DFT results

HSE06 run on Bi2Cs3KO5 [Cm] finished: computed lowest direct bandgap = 3.84 eV, computed band-gap energy (incl. SOC) = 3.69 eV, computed direct band gap with SOC = 3.73 eV
r²SCAN+rVV10 run on CeEr2K2S6 [C2/m] (remark: 4f levels left out) finished: computed lowest direct bandgap = 1.46 eV
HSE06 run on Ca2Fe3LaO8 [Pmc2_1] finished: computed lowest direct bandgap = 3.58 eV
HSE06 run on magnesium tungsten oxide [C2/c] finished: computed lowest direct bandgap = 5.32 eV, computed band-gap energy (incl. SOC) = 5.31 eV, computed direct band gap with SOC = 5.31 eV; vs experiment: MgWO4 (wolframite, P2/c): band gap = 4.06 eV (direct, optical absorption); MgWO4 (wolframite, monoclinic, P2/c): band gap = 4.06 eV